Simulation summary

Q: What does r²SCAN+rVV10 give for RbNaVSe$_3$ in C2/c?
A: The formation energy is -1.15 eV per atom.

Q: What does r²SCAN+rVV10 give for RbZnSb in P4/nmm?
A: The net magnetization is 0.00 Bohr magnetons per atom.

Task: estimate the r²SCAN result for Dy2ZnSb4 in P-4m2.
Answer: ρ 7.96 g/cm³ and density of states at the Fermi energy 0.285 per eV per atom

Q: What does r²SCAN give for β-diuranium trinitride?
A: The volume per atom is 13.7 Å3/atom.
Experimentally, U2N3 (P-3m1) has a volume of 13.82 Å³/atom (diffraction).

Q: What does r²SCAN+rVV10 give for AsTe$_2$ in C2?
A: The formation energy is 0.03 eV per atom.

Q: What does r²SCAN give for Ti2N2S in P63/mmc?
A: The volume per atom is 12.0 Å3/atom.

Task: estimate the r²SCAN result for Mg$_2$PdP in Fm-3m.
Answer: ρ 4.72 g/cm³, E$_{compound}$ − E$_{competing}$ phases 342 meV/atom, atomization energy per atom 3.15 eV per atom and density of states at the Fermi energy 0.36 per eV per atom

Q: What does r²SCAN give for Hf$_2$PdSb$_3$ in P-4m2?
A: The calculated energy band gap is 0.00 eV.

Q: What does r²SCAN give for NaAgCuF$_6$ in C2/c?
A: The formation energy is -1.86 eV per atom.

Q: What does r²SCAN+rVV10 give for molybdic anhydride in Cm?
A: The calculated energy band gap is 0.00 eV.
Measurements on MoO3 (α) find a band gap of 3.0 eV (approximate, reported values vary from 2.7 to 3.2 eV).

Q: What does PBE give for TiCuGeAs in P4/nmm?
A: The calculated energy band gap is 0.00 eV.

Q: What does RPBE against the same mixture give for α-Al$_4$SiC$_4$ (compare: mixture)?
A: The ΔE$_{RPBE}$ vs. competing-phase mixture is 49 meV/atom.

Q: What does r²SCAN+U give for BeMnAlO4 in Imma?
A: The compression modulus is 201 GPa.

Task: estimate the PBE result for Na2O2 in Cmce.
Answer: net magnetization 0.00 Bohr magnetons per atom

Q: What does PBE give for La$_2$CCl$_2$ in P-3m1?
A: The ρ is 4.15 g/cm³, the E$_{compound}$ − E$_{competing}$ phases is 138 meV/atom and the atomization energy per atom is 5.24 eV per atom.

Task: estimate the r²SCAN result for CdCrO$_3$(SO$_4$) in P2$_1$.
Answer: modulus of rigidity 13 GPa and modulus of elasticity 31 GPa

Task: estimate the PBE result for ErCo2B2 in C2/c.
Answer: volume per atom 11.7 Å3/atom

Q: What does r²SCAN give for Lu$_2$Ni$_2$Sn in Cmmm?
A: The modulus of rigidity is 36 GPa and the modulus of elasticity is 95 GPa.

Q: What does r²SCAN+rVV10 give for MnBr2 in P2/m?
A: The volume per atom is 25.8 Å3/atom.

Q: What does r²SCAN+U give for TlCo$_2$F$_6$ in Imma?
A: The formation energy is -2.19 eV per atom.

Task: estimate the r²SCAN result for chromium monoselenide in P4/nmm.
Answer: volume per atom 22.8 Å3/atom
When CrSe (P63/mmc) is measured, the volume is 17.69 Å³/atom (diffraction).

Task: estimate the r²SCAN+rVV10 result for RbYMnTe$_3$ in Cmcm.
Answer: calculated direct band gap 1.77 eV

Q: What does r²SCAN give for chromium monogermanide in P2$_1$3?
A: The formation energy is 0.06 eV per atom.

Q: What does r²SCAN give for LaAlH6 in R-3m?
A: The volume per atom is 9.7 Å3/atom.